Calculated properties

Compound & Symmetry & experimental value & Functional & Result \\
\hline
Rb$_2$GeBr$_6$ & P6$_3$mc & - & HSE06 & theoretical E$_g$ 1.99 eV \\
thallium copper tin sulfide (Tl$_2$Cu$_2$SnS$_4$) & C222 & Tl2Cu2SnS4 (Ibam): volume 22.58 Å³/atom (175 K, diffraction) & HSEsol & atomic volume 22.7 A^3/atom \\
V$_2$Ni$_5$O$_{10}$F$_2$ & P1 & - & r2SCAN+rVV10 & E$_{form}$ -1.84 eV per atom \\
cesium yttrium indium chloride (Cs$_2$YInCl$_6$) & Fm$\bar{3}$m & - & HSE06 & theoretical min. direct gap 4.14 eV \\
intermetallic CaAl$_4$ & I4/mmm & CaAl4 (phase not stated): density 2.33 g/cm³ (X-ray density) & r2SCAN & D$_{calc}$ 2.34 g/cm³; formation energy ΔE$_{cp}$ relative to the most competing phases 1 meV/atom; cohesion energy 3.51 eV per atom; density of states at the Fermi level 0.28 per eV per atom \\
intermetallic TaV$_6$Ir & Pm$\bar{3}$ & - & r2SCAN & E$_{form}$ -0.21 eV per atom \\
lithium technetium chloride (Li$_2$TcCl$_6$) & Cmmm & - & r2SCAN+rVV10 & E$_{form}$ -1.30 eV per atom \\
CaLa2MgAl2 & P-3m1 & - & PBE & E$_{form}$ -0.28 eV per atom \\
ThI3F & C2/m & - & r2SCAN+rVV10 & D$_{calc}$ 5.89 g/cm³; cohesion energy 4.48 eV per atom \\
lithium beryllium antimonide (LiBeSb) & F$\bar{4}$3m & - & r2SCAN & elastic shear modulus 36.1 GPa; Young's modulus of elasticity 88.3 GPa \\
Mo$_6$PbSe$_6$S$_2$ & R$\bar{3}$ & - & r2SCAN & D$_{calc}$ 6.95 g/cm³; formation energy ΔE$_{cp}$ relative to the most competing phases -16 meV/atom; cohesion energy 4.52 eV per atom; density of states at the Fermi level 0.54 per eV per atom \\
RbB$_2$F$_7$ & C2 & - & r2SCAN0 & E$_{form}$ -3.24 eV per atom \\
potassium gold phosphide (KAuP) & P6$_3$/mmc & - & r2SCAN & highest magnetic moment on any atom 0.10 Bohr magnetons; magnetic polarization J 0.04 T; magnitude of the spin polarization at the Fermi level 43 %; min(E$_{non}$-FM) − E$_{FM}$ 1 meV per magnetic atom \\
TiVO4 & P21 & - & r2SCAN+rVV10 & theoretical E$_g$ 0.21 eV \\
sodium barium rhodium oxide (NaBa$_2$RhO$_6$) & Imm2 & - & r2SCAN & atomic volume 14.4 A^3/atom \\
LuMnSi2 & I41/amd & - & r2SCAN & bulk modulus B 127 GPa \\
iron oxide (FeO$_3$) & Pm$\bar{3}$m & - & r2SCAN+U & magnetization M 1.35 μB per atom \\
sodium rhenium oxide (NaReO$_4$) & P$\bar{4}$3m & - & r2SCAN & magnetization M 0.00 μB per atom \\
cesium antimonide (Cs$_3$Sb) & Pm$\bar{3}$m & - & r2SCAN+rVV10 & magnetization M 0.00 μB per atom \\
sodium nickel oxide (NaNi$_2$O$_4$) & R$\bar{3}$m & - & r2SCAN+rVV10 & atomic volume 10.8 A^3/atom \\
Li7VN4 & I-42m & - & r2SCAN & magnetization M 0.00 μB per atom \\
P$_4$N$_4$Br$_8$ & I$\bar{4}$ & - & r2SCAN+rVV10 & magnetization M 0.00 μB per atom \\
Hg2O & P6122 & - & r2SCAN+rVV10 & E$_{form}$ -0.28 eV per atom \\
LiBO2 & R3 & LiBO2 (P21/c): optical gap 7.56 eV (vacuum-UV transmission cutoff) & HSE06 & theoretical min. direct gap 7.05 eV \\